Simulation summary

MoWO6 (P4mm) (-1.5% uniaxial strain along [100]) was studied in PET-MAD-S 1.6 (machine-learned potential), where its volume equals 14.0 Å³/atom. Hf3Ta2WN6 (P-6) (uniaxial [1-100] strain of +2.4%) was studied in DFT (PBE), where its lattice constant c equals 5.905 Å, its density equals 13.38 g/cm³, its mean distance to the nearest neighbour equals 2.143 Å, its shortest distance from Ta to its first shell of neighbours equals 2.177 Å, its longest distance from Ta to its first shell of neighbours equals 2.209 Å and its mean transverse strain equals -0.590 %. Li2AgGe (Fm-3m) was studied in WC+SOC, where its calculated band gap equals 0.00 eV. Within rev-vdW-DF2, ReSeTe (P-6m2) is found to have a density of 9.544 g/cm³, a mean distance to the nearest neighbour of 2.621 Å, a lattice constant a of 3.463 Å, a lattice constant c of 13.16 Å and a mean distance from the Re site to its 6 nearest neighbours of 2.621 Å. Si5C3 (P-43m) (under biaxial strain of -3% in the (001) plane) was studied in Tersoff (force field), where its energy relative to the unstrained cell equals 32.94 meV/atom and its mean in-plane stress, positive in tension equals -14.31 GPa. Within r2SCAN meta-GGA, tetragonal Sr2NiWO6 is found to have a net moment of 0.00 μB/atom. CdSnO2 (P4/nmm) (on the lattice of MgSnO2) was studied in PBEsol+D3(BJ), where its calculated band gap equals 0.61 eV. Within DFT (PBEsol), Co3PtSi4 (R3) is found to have a lattice constant a of 6.363 Å, a lattice constant c of 7.904 Å, a density of 8.703 g/cm³, a mean distance to the nearest neighbour of 2.350 Å, a shortest distance from Pt to its first shell of neighbours of 2.418 Å and a longest distance from Pt to its first shell of neighbours of 2.784 Å. SnGe2S3 (Immm) was studied in DFT (PBE), where its energy of formation equals -0.26 eV/atom. CrNbSe4 (P-6m2) was studied in MS2 (remark: doubtful), where its calculated band gap equals 0.00 eV. Pb3ZrTi2O9 (P4mm) (under biaxial strain of +0.75% in the (001) plane) was studied in SevenNet-l3i5 (machine-learned potential), where its energy relative to the unstrained cell equals 0.430 meV/atom and its mean in-plane stress, positive in tension equals 0.596 GPa. Within DFT-LDA, 3R-WS2 (R3m) (+2% uniaxial strain along [0001], other dimensions held) is found to have a hole mass (harmonic mean over directions) of 0.693 m_e, an energy relative to the unstrained cell of 0.811 meV/atom and a uniaxial stress, positive in tension of 0.710 GPa. When WS2 (single-layer 2H, P63/mmc) is measured, the hole mass is 0.45 m_e (monolayer, doped, 85 K, ARPES).